| formula | symmetry | case | theory | remark | result | measured |
|---|---|---|---|---|---|---|
| FePd2Ni6(001) | C2/m | 10.8 Å slab | DFT-PBEsol | - | work function 4.9 eV | - |
| LaZn3Si(100) | I4mm | 6.2 Å slab | MACE-MPA-0 (machine-learned potential) | - | surface energy 1.1 J/m2 | - |
| AgCu4AuSn2 | Amm2 | - | r2SCAN+SOC | - | density of states within about 0.4 eV of the Fermi level 0.256 states/eV per atom | - |
| GaPTe2Se2 | P1 | - | GW (G0W0@PBE) | - | calculated band gap 1.6 eV | - |
| InAl5P2Sb4 | P1 | neutral oxygen interstitial (O_i), 36 atoms/cell | OFR2 | - | calculated widest gap near the Fermi level 0.792 eV; calculated gap between filled and empty levels 0.792 eV | - |
| CsAuCdTe2 | C2/m | - | MS-PBEl | - | calculated widest gap near the Fermi level 1.848 eV; calculated gap between filled and empty levels 1.848 eV | - |
| SrMg2InGe(100) | I4mm | 4.5 Å slab | DFT (LDA) | - | work function 2.7 eV | - |
| TaWN(100) | P4/nmm | 6.1 Å slab | rev-vdW-DF2 | doubtful: it includes the strain energy of another functional's geometry | surface energy 3.7 J/m2 | - |
| FeMoO4Cl | P4/nmm | sheet, 1-layer-thick film | hybrid DFT (HSE06) | not the ground state | electron affinity 6.1 eV | - |
| CeTi2O6 | P-31m | - | MACE-MPA-0 (machine-learned potential) | - | formation energy -3.3 eV/atom | CeTi2O6 (C2/m): formation enthalpy = -2949 kJ/mol (298 K, oxide melt drop solution calorimetry) |
| Ag3VSe4 | P-43m | neutral vanadium-on-silver antisite, 32 atoms/cell | PBEsol+SOC | - | net spin moment of the cell 1.994 μB; largest spin moment on one atom 1.222 μB; largest orbital moment on one atom, in size 0.036 μB | - |
| HfTi3Cr2Ir2 | I4mm | - | MACE-MPA-0 (machine-learned potential) | - | shear modulus (Hill average) 63.95 GPa; Young's modulus (Hill average) 171.3 GPa; highest zone-centre vibration of the computed cell 285.2 cm⁻¹; energy of mixing from Hf2CrIr and Ti2CrIr in the P4/mmm structure 31.14 meV/atom; Poisson's ratio (Hill average) 0.339; longitudinal speed of sound in a polycrystal 4.842 km/s | - |